Crystal  Symmetry  System  Functional  Remark  Result  observed
Y₄RuGa₁₂  Im-3m, cubic  (111) face  DFT (r2SCAN)  -  surface formation energy 1.2 J m⁻²  -
YSc₅N₆  C2/m, monoclinic  -  DFT (r2SCAN)  -  V/N 12 Å^3/atom  -
Tm2Mn12InSn11  P-6m2  (10-10) surface  DFT (r2SCAN)  -  surface formation energy 0.9 J m⁻²  -
Ca₇CuPt₂O₁₂  C2, monoclinic  -  hybrid DFT (HSE06)  -  theoretical direct gap Eg^dir 3.18 eV; theoretical Eg (with SOC) 3.11 eV  -
ThSi2  P6/mmm  -  DFT (r2SCAN)  -  formation energy per atom -0.6 eV atom⁻¹  formation enthalpy -174.1 kJ/mol (hexagonal, 298 K)
Ti₃NbIn₂N₂  P3m1, trigonal  (10-12) face  DFT (r2SCAN)  -  surface formation energy 1.7 J m⁻²  -
LiCu₂P₂  I4/mmm, tetragonal  (100) face  DFT (r2SCAN)  -  work function Φ 4.2 eV  -
V3MoO6  R3  -  r2SCAN+U  -  maximum local moment m_max 1.61 μB; magnetization 0.00 T; min(E_non-FM) − EFM -63.7 meV per magnetic atom  -
Ti3CuGa2  Cmmm  (100) surface  DFT (r2SCAN)  -  surface formation energy 1.8 J m⁻²  -
Ca₂MnO₄  I4/mmm, tetragonal  -  DFT (r2SCAN)  -  bulk modulus B0 160 GPa  -
CsDy₂Ag₃Te₅  Cmcm, orthorhombic  -  r2SCAN+rVV10  -  bulk modulus B0 39 GPa  -
MgZn₂Te₃  Cc, monoclinic  -  hybrid DFT (HSE06)  -  theoretical direct gap Eg^dir 2.59 eV; theoretical Eg (with SOC) 2.29 eV  -
Nb3Ni3C  Fd-3m  temperature: 300  DFT (PBEsol)  -  proportion of heat-carrying phonon scattering caused by 4-phonon interactions at 300 K (Peierls-Boltzmann equation, DFT-PBEsol) 16.0 %; Λ50 (PBEsol phonon BTE, 300 K) 21.6 nm  -
Na6TeO6  R-3  -  DFT (r2SCAN)  -  bulk modulus B0 46 GPa  -
CuInTeS  I2₁2₁2₁, orthorhombic  -  hybrid DFT (HSE06)  -  theoretical VBM–CBM gap 0.9 eV  -
Mg₂AlCr₃S₈  R-3m, rhombohedral  -  G₀W₀@HSE06  -  minimum spin-conserving direct band gap (HSE06+G0W0) 3.76 eV; CBM exchange splitting (G0W0, HSE06 starting point) 0.00 eV; G₀W₀(HSE06) fundamental gap 3.54 eV; energy separation between spin-up and spin-down valence band maxima from one-shot GW on HSE06 0.00 eV  -
Li₂MnTeO₆  R3, rhombohedral  -  r2SCAN+U  -  bulk modulus B0 157 GPa  -
NbV₃O₈  P2/m, monoclinic  -  hybrid DFT (HSE06)  the magnetic order is undecided  maximum local moment m_max 1.48 μB; magnetization 0.37 T; min(E_non-FM) − EFM 0.0 meV per magnetic atom  -
FeIr3  Pm-3m  (221) surface  DFT (r2SCAN)  -  work function Φ 5.0 eV  -
MnNi₆Al  P4/mmm, tetragonal  (001) face  DFT (r2SCAN)  -  surface formation energy 2.4 J m⁻²  -
Co₂TaGa  Fm-3m, cubic  u: 7.3, j: 1.25, double counting: fixed, bands: r2scan, kelvin: 600  r2SCAN+DMFT at 600 K with U = 7.3 eV, J = 1.25 eV and a fixed double counting  -  proportion of states on the magnetic ions at the poorer edge of the DMFT band gap, defined as 0 if the gap is absent or set by a broad band 0.00 %  -
zinc-blende BP  F-43m  -  diffusion Monte Carlo on cohesion (with LDA's fixed nodes)  -  diffusion Monte Carlo cohesive energy 5.19 eV atom⁻¹  cohesive energy 984 kJ/mol (heats of formation)
SrGa₄Se₇  Pmn2₁, orthorhombic  -  hybrid DFT (HSE06)  -  net magnetic moment μ 0.0 μB/atom  -
Hg-1212 (Ba₂CaCu₂HgO₆)  -  -  DFT (r2SCAN)  -  modulus of rigidity (G) 34 GPa; Young's modulus 90 GPa  -
TiV₂O₄  Imma, orthorhombic  start: r²SCAN+U  spin-polarised G₀W₀@r2SCAN+U  -  energy separation from the CBM up to the lowest empty d state in one-shot GW on r2SCAN+U 0.00 eV  -
CaSn₃Te₄  P4/mmm, tetragonal  -  r2SCAN+rVV10  -  modulus of rigidity (G) 28 GPa; Young's modulus 69 GPa  -
Gd2Mo2O7  Fd-3m  -  DFT (r2SCAN)  the magnetic order is undecided  net magnetic moment μ 1.6 μB/atom  saturation moment per atom 1.436 μB (cubic pyrochlore, powder, 2.5 K, magnetisation)
AgHgSbSe2  P21/m  -  r2SCAN+rVV10  -  ρ_calc 6.87 g/cm³; ΔE vs. competing phases 128 meV/atom; cohesive energy 2.49 eV atom⁻¹  -
Ti3GeN2  P63/mmc  (10-12) surface  DFT (PBEsol)  -  work function Φ 3.5 eV  -
Cs₂Ba₂O₃  P2₁/c, monoclinic  (10-2) face  DFT (r2SCAN)  -  surface formation energy 0.3 J m⁻²  -
CaIn2SnN4  I-42m  -  DFT (r2SCAN)  -  ρ_calc 5.75 g/cm³; ΔE vs. competing phases 63 meV/atom; cohesive energy 3.96 eV atom⁻¹  -
CoNi₃Si₄  P2₁/m, monoclinic  -  PBEsol+DMFT at 600 K with a fixed double counting, paramagnetic  -  band gap of the paramagnetic state from DMFT 0.0 eV; m*/m_band (DMFT) 1.19; DMFT-calculated electronic heat capacity coefficient per f.u. 5.8 mJ/(mol K²); DMFT local moment μ_loc (instantaneous) 1.322 μB; DMFT local moment m_loc on long timescales 0.08 μB  -